ordered Ta<sub>0.5</sub>Nb<sub>0.5</sub>Mo (space group P2/m, monoclinic) by PET-MAD-S 1.6 (machine-learned potential) -> G<sub>Hill</sub> 64.60 GPa, Hill Young's modulus E<sub>H</sub> 170.1 GPa, VRH Poisson's ratio 0.316, longitudinal sound velocity v<sub>l</sub> (polycrystalline) 4.567 km/s, polycrystalline transverse sound velocity 2.367 km/s, Debye temperature from elastic wave velocities 308.2 K
ordered TiSn<sub>0.5</sub>Si<sub>0.5</sub>O<sub>4</sub> (space group Pmmm, orthorhombic) by r2SCAN -> length of lattice vector a 2.944 angstrom, cell length b 6.444 angstrom, c lattice constant 6.505 angstrom, ρ 4.984 g/cm³, mean nearest-neighbour distance 1.902 angstrom, d<sub>min</sub>(O–first shell) 1.873 angstrom
zinc sulfide ZnS (space group P3m1, trigonal), -3.6% uniaxial strain along [0001] by HSE06@PBE -> calculated band gap 3.3 eV; vs measured: unstrained ZnS (zinc blende, F-43m): band gap = 3.68 eV (direct, bulk)
ordered Cd<sub>0.5</sub>Zn<sub>0.5</sub>Se (space group P3m1, trigonal), +3% shear strain between [1-100] and [0001] by CHGNet 0.3.0 (machine-learned potential) -> strain-induced change in total energy 0.055 meV atom⁻¹, stress in shear 0.070 GPa
hafnium zirconium sulfide Hf<sub>2</sub>ZrS<sub>6</sub> (space group R-3, rhombohedral), +1% biaxial strain in the (0001) plane by PBE+D3(BJ) (remark: without LO-TO splitting) -> highest Γ-point phonon frequency 324 cm-1
NbWMo2Ge8 (space group Pmmm), +2% uniaxial strain along [100] by r2SCAN -> calculated band gap 0.0 eV
Nb-Co-Cu-Ag compound Nb<sub>2</sub>Co<sub>2</sub>CuAg (space group Pmma, orthorhombic), +4.5% shear strain between [100] and [010] by WC -> density of states N(E) averaged over approximately E<sub>F</sub> ± 0.4 eV 1.289 states/eV per atom, spin polarization near the Fermi level -2.96 %, largest local magnetic moment (spin contribution) 0.523 μB
SnSe2, sheet by HSE06 -> VBM depth below vacuum 6.4 eV
strontium silver lead oxide SrAg<sub>4</sub>PbO<sub>4</sub> (space group C2, monoclinic), +1.5% biaxial strain in the (010) plane by MACE-MPA-0 (machine-learned potential) -> strain-induced change in total energy 2.014 meV atom⁻¹, mean in-plane normal stress in the tension-positive convention 1.140 GPa
ordered Mg<sub>0.5</sub>Cd<sub>0.5</sub>S<sub>0.75</sub>Se<sub>0.25</sub> (space group Cmmm, orthorhombic) by PET-OMAD-S (machine-learned potential) -> G<sub>Hill</sub> 40.17 GPa, Hill Young's modulus E<sub>H</sub> 102.0 GPa, VRH Poisson's ratio 0.269, longitudinal sound velocity v<sub>l</sub> (polycrystalline) 5.142 km/s, polycrystalline transverse sound velocity 2.890 km/s, Debye temperature from elastic wave velocities 356.6 K
Ni-Al compound NiAl<sub>2</sub> (space group P-3m1, trigonal), -0.8% uniaxial strain along [0001] by PET-MAD-S 1.6 (machine-learned potential) -> strain-induced change in total energy 0.717 meV atom⁻¹, applied uniaxial stress (σ > 0 for tension) -2.180 GPa
ordered HgSe<sub>0.25</sub>S<sub>0.25</sub>Te<sub>0.5</sub> (space group P4/mmm, tetragonal) by PET-OMat-S (machine-learned potential) -> lowest zone-center optical phonon frequency (negative if imaginary) -45.39 cm-1
SrPbZr2O6 (space group Pmm2), at 2.5 GPa by PBEsol (remark: doubtful) -> hole effective mass (harmonic mean over directions) 1.814 m0
YSc2Al2N5 (space group R3m) by MACE-MPA-0+D3(BJ) (machine-learned potential) -> bulk modulus B 211 GPa
ordered Al<sub>0.25</sub>Ga<sub>0.75</sub>N (space group P-6m2, hexagonal) by HSE06@PBE -> calculated smallest valence-to-conduction band gap at the same k-point 2.957 eV; vs measured: Al0.25Ga0.75N (alloy, P63mc): band gap = 3.95 eV (film, 106 nm, 300 K, spectroscopic ellipsometry)
Pd-Ag-Cu-In compound PdAgCuIn (space group P3m1, trigonal) by PET-OMat-S (machine-learned potential) -> ΔH<sub>f</sub> 0.0 eV per atom